First-principles data

We ran HSE06 on the (100) surface plane of KPdH [Cmcm] (8.2 Å thick) and found that its ionization energy is 3.9 eV.
When TiAl3Cu12 [Fmm2] is calculated with EAM (force field) (remark: doubtful: it relaxed to a cell whose proportions differ from the given one's by over 8%), the isotropic shear modulus μ (Hill approximation) is 27.35 GPa, the Hill-averaged Young's modulus is 75.02 GPa, the ω_max(Γ) of the simulation cell is 293.7 1/cm, the mixing enthalpy with respect to Pmmn TiCu3 and Pmmn AlCu3 is -2.137 meV per atom, the Poisson's ratio (Voigt–Reuss–Hill average) is 0.372 and the polycrystalline longitudinal elastic wave velocity v_l is 4.394 km/s.
We ran HSE06 on the (100) surface of BaPd2Ag4 [I4/mmm] (3.5 Å film) and found that its WF is 4.5 eV.
When MnCoS2 [P-4m2] is calculated with TM (remark: doubtful: it includes the strain energy of another functional's geometry), the formation energy per atom is -0.5 eV atom⁻¹.
We ran optB88-vdW on the (101) surface plane of Nb3Pd2 [I4/mmm] (11.0 Å thick) and found that its near-Fermi-level density of states (DOS, window half-width ≈ 0.2 eV) is 0.978 states/eV per atom.
When the (100) surface plane of Ti5ZnSb2 [I4/mcm] (10.4 Å thick) is calculated with r2SCAN, the WF is 4.2 eV.
We ran PBEsol+SOC on a neutral missing Ga atom (2-fold site) in CrGa3 [P4_2/mnm] (calculated in a cell of 32 atoms) (remark: doubtful: the moment doesn't fit the electron count, so bands are partly filled on this k-mesh) and found that its total magnetic moment per cell is 1.148 μB, its highest spin moment of any atom is 0.518 μB and its maximum magnitude of the site-projected orbital moment is 0.006 μB.
We ran optB88-vdW on the (110) surface plane of Heusler ScPd2Sn (6.9 Å thick) and found that its WF is 4.1 eV.
When a Mo substitutional on Ge in CaIrO3-type MgGeO3 (site fraction 1/6) is calculated with HSE06, the calculated widest band gap in the vicinity of the Fermi level is 2.142 eV, the calculated energy gap between occupied and unoccupied states is 2.142 eV and the total magnetic moment per cell is 2 μB. As measured, undoped MgGeO3 (Pbca) has an optical gap of 5.68 eV (polycrystal, 295 K, diffuse reflectance).
When the (100) surface plane of CoPd3Ni4 [I4/mmm] (5.5 Å thick) is calculated with HISS (remark: doubtful: the cells may be in different spin or electronic states, so their differences needn't come from the stated change), the magnetic moment is 0.8 μB per atom.
We ran PET-MAD-S 1.6 (machine-learned potential) on the (10-10) surface plane of Mg4Au3As [R-3m] (4.0 Å thick) and found that its surface energy σ is 0.9 J m-2.
We ran PBEsol on a Ta substitutional on Zr in Zr4PtSi [P4/mcc] (6.25% Ta doping) and found that its near-Fermi-level density of states (DOS, window half-width ≈ 0.4 eV) is 0.960 states/eV per atom.
We ran HSE06 on a neutral Si vacancy in CaPd2SiP [I4mm] (25-atom cell, from the pure elements) (remark: doubtful: it includes the strain energy of another functional's geometry) and found that its E_f is 1.7 eV.
We ran PBEsol on a Pb substitutional on In (site 1 of 3) in La2RhIn8 [Cmmm] (site fraction 1/24) and found that its substitution energy E_sub is 0.0 eV.
When a neutral missing Sn atom (site 2 of 4) in MgLa2Sn9 [P4/mmm] (calculated in a cell of 24 atoms) is calculated with r2SCAN+SOC, the near-Fermi-level density of states (DOS, window half-width ≈ 0.4 eV) is 0.507 states/eV per atom.
When Hg substituting for Cd (site 4 of 4) in Cd4Zn2Se3Te3 [P3m1] (1 in 12) is calculated with HSE03, the calculated widest band gap in the vicinity of the Fermi level is 0.846 eV and the calculated energy gap between occupied and unoccupied states is 0.846 eV.
When Ti3Ni2AgAl15 [Cm] is calculated with MACE-MPA-0 (machine-learned potential), the aggregate shear-wave velocity V_S is 2.962 km/s and the Debye temperature Θ_D from the average sound velocity is 395.1 K.
When a Zn substitutional on Ag in Ba3Pd7Ag2 [C2/m] (site fraction 1/6) is calculated with r2SCAN+SOC, the near-Fermi-level density of states (DOS, window half-width ≈ 0.4 eV) is 0.265 states/eV per atom.
When a neutral In vacancy in Au3In4 [I-43d] (28-atom cell, Au-rich) is calculated with HSE06 (remark: doubtful: it includes the strain energy of another functional's geometry), the E_f is 0.5 eV.
When the (100) surface plane of Pd4Cu3In2 [C2/m] (8.0 Å thick) is calculated with r2SCAN+SOC (remark: doubtful: it includes the strain energy of another functional's geometry), the surface energy σ is 1.4 J m-2.
We ran r2SCAN+D3(BJ) on a nanosheet of Mg2VI6 [C2/m] (layer number N = 1) and found that its magnetic moment is 0.3 μB per atom.
When a neutral Cu interstitial in Ga6Al2N5P3 [Cm] (32-atom cell) is calculated with r2SCAN+D4, the near-Fermi-level density of states (DOS, window half-width ≈ 0.4 eV) is 0.081 states/eV per atom.
When BaSn2O3 [Cmcm] is calculated with vdW-DF2, the formation energy per atom is -2.1 eV atom⁻¹.
We ran PBEsol on a Zn substitutional on Cu (next to 7 La and 2 Ru) in La4RuCu3 [Pmm2] (site fraction 1/12) and found that its substitution energy E_sub is -0.3 eV.